Simulation summary

Compound, Space group, Case, Theory, Remark, Result, observed
SnTeS4, Pmn21, "Bi substituting for Te, 1 in 4", SCAN+rVV10, "doubtful: the moment doesn't fit the electron count, so bands are partly filled on this k-mesh", net spin moment of the cell 0.555 μB; largest spin moment on one atom 0.062 μB, -
In2Al, "C2/c, #15", "(001) face, film 11.1 angstroms in thickness", HISS, doubtful, density of states within about 0.2 eV of the Fermi level 0.408 states/eV per atom, -
TiPd2, "I4/mmm, #139", "(001) face, film 8.6 angstroms in thickness", HISS, -, density of states within about 0.2 eV of the Fermi level 0.647 states/eV per atom, -
Cu2C3S3, "P-1, #2", -, PBEsol, -, lattice constant a 3.808 Å; lattice constant b 8.235 Å; lattice constant c 8.284 Å, -
Cu2GeSeTe2, "Cmc21, #36", "neutral Te vacancy (VTe), relative to the pure elements, supercell of 36 atoms", PBEsol+D3, doubtful: it includes the strain energy of another functional's geometry, formation energy 1.65 eV, -
Tl5Br4I, "C2/m, #12", "(100) face, film 6.8 angstroms in thickness", GW (G₀W₀@r²SCAN), -, calculated band gap 4.67 eV, -
ZrSi2, "C2/c, #15", "Pt substitutional on Si (PtSi) (next to 4 Si and 4 Zr), sublattice concentration 1/20", PBEsol, -, density of states within about 0.4 eV of the Fermi level 0.268 states/eV per atom, -
IrSnS4, C2/m, -, LDA, doubtful: it includes the strain energy of another functional's geometry, formation energy -0.51 eV/atom, -
Hf2ZrNbN4, "P-6m2, #187", "(11-20) face, film 6.2 angstroms in thickness", r2SCAN, -, work function 3.98 eV, -
LN-type ZnSnO3, -, -, r2SCAN, -, lattice constant a 5.270 Å; lattice constant c 14.02 Å, "a = 5.262, c = 14.003 Å (powder)"
NiCr2S4, "C2/m, #12", "(001) face, film 15.4 angstroms in thickness", PBEsol, -, calculated band gap 0.00 eV, -
Ba3Ga2, "P4/mbm, #127", "neutral interstitial Kr atom (Kr_{i}), 30 atoms/cell", HSE06, -, density of states within about 0.4 eV of the Fermi level 0.843 states/eV per atom, -
orthorhombic InS, -, "Re substitutional on In (ReIn), sublattice concentration 1/16", r2SCAN, doubtful: it includes the strain energy of another functional's geometry, substitution energy 3.23 eV, -
Ir2W2PO9, "P1, #1", closely spaced impurity pair, r2SCAN, -, density of states within about 0.4 eV of the Fermi level 0.240 states/eV per atom, -
chalcopyrite BeSiAs2, -, -, PBEsol, -, bulk modulus 82 GPa, -
Mo2SSe3, Pmc21, "sheet, 2 layers", HSE06+D3, -, cleavage energy 0.37 J/m2, -
Cs2LiSb, "Cmcm, #63", "(010) face, film 21.8 angstroms in thickness", SG4, -, electron affinity 1.98 eV, -
ZrTi4Ir, C2/m, -, PET-OMat-S (machine-learned potential), -, formation energy -0.36 eV/atom, -
MgCd2ZnO4, "C2/m, #12", -, MACE-MPA-0 (machine-learned potential), -, volume 11.7 Å³/atom, -
Al6PAs3Sb2, "Pm, #6", "Sn substitutional on Al (SnAl) (site 2 of 6), with 8.33% tin", mBJ, -, calculated widest gap near the Fermi level 0.868 eV; calculated gap between filled and empty levels 0.000 eV, -
ZrNbTe4, "P-3m1, #164", "neutral Zr vacancy (VZr), 24 atoms/cell", rVV10, -, density of states within about 0.4 eV of the Fermi level 0.702 states/eV per atom, -
MnCoSb, "Fm-3m, #225", "Pb substitutional on Sb (PbSb) (site 1 of 2), sublattice concentration 1/8", HSE12s, -, density of states within about 0.4 eV of the Fermi level 0.388 states/eV per atom; spin polarisation near the Fermi level -40.38 %; net spin moment of the cell 49.16 μB; largest spin moment on one atom 4.657 μB, -
MgHg3Zn2S6, "Cm, #8", "Se substitutional on S (SeS) (next to 2 Hg and 2 Zn), sublattice concentration 1/18", r2SCAN, -, lattice constant a 15.01 Å; lattice constant b 4.016 Å; lattice constant c 9.615 Å; mean distance from the doped site to its 4 nearest neighbours 2.555 Å; change in volume per atom 0.794 %, -
FeCoAs, "P-62m, #189", "Ni substitutional on Fe (NiFe), sublattice concentration 1/9", PBEsol, -, substitution energy -0.05 eV, -
HfPtZn, "P-62m, #189", -, SevenNet-0 (machine-learned potential), -, formation energy -0.84 eV/atom, -
hexagonal GaTe, -, "S substitutional on Te (STe), sublattice concentration 1/16", r²SCAN+D3(BJ), -, lattice constant a 4.040 Å; mean distance from the doped site to its 3 nearest neighbours 2.404 Å; change in volume per atom -1.645 %, -
GeS2, "Fdd2, #43", "(100) face, film 11.9 angstroms in thickness", PET-MAD-S 1.6 (machine-learned potential), "doubtful: the cells may differ in a second way, such as a distortion that only some of them made, so their differences needn't come from the stated change", surface energy 0.45 J/m2, -
PtZnIn, -, "(110)-oriented film, approximately 11 Å thick, with Ga on the outermost In sites", PBEsol, -, mean distance to the nearest neighbour 2.547 Å; height between the outermost atoms 8.340 Å; distance from a replaced site to the nearest atom of the rest of the film 2.450 Å, -
Mg6YAg4, "P-6m2, #187", "Au substitutional on Mg (AuMg) (4-fold site), sublattice concentration 1/18", PBEsol, -, density of states within about 0.4 eV of the Fermi level 0.425 states/eV per atom, -
Sr3Ga8, "P-1, #2", "neutral Sr vacancy (VSr) (14-fold site), 44 atoms/cell", r²SCAN+SOC, -, density of states within about 0.4 eV of the Fermi level 0.376 states/eV per atom, -
PdNi2Si2, "P4/mbm, #127", "neutral Ni vacancy (VNi), relative to the pure elements, supercell of 30 atoms", HSE06, doubtful: it includes the strain energy of another functional's geometry, formation energy 1.35 eV, -
ScTiSnN, "P63mc, #186", "neutral N vacancy (VN), 32 atoms/cell", PBEsol, -, density of states within about 0.4 eV of the Fermi level 0.546 states/eV per atom, -